Calculated properties

## SiC in P3m1
DFT-LDA results
electronic density of states near the Fermi level (within about 0.2 eV): 0.307 states/eV per atom

## monoclinic Zn₂Hg₃BeS₆ in Cm, monoclinic
HSE06@PBE results
calculated minimum direct energy gap: 1.490 eV

## orthorhombic TiO₂ in Pca2₁, orthorhombic, at 8 GPa
DFT (PBE) results
mean atomic volume: 9.3 A^3/atom
measured: TiO2 (P42/mnm) at ambient pressure: volume 10.41 Å³/atom (diffraction)

## orthorhombic ordered Ta₀.₅Nb₀.₅N in Imm2, orthorhombic, +2% uniaxial strain along [001]
DFT (PBE) results
E_strained − E_unstrained: 6.735 meV/atom
longitudinal stress in uniaxial tension (+) or compression (−): 10.28 GPa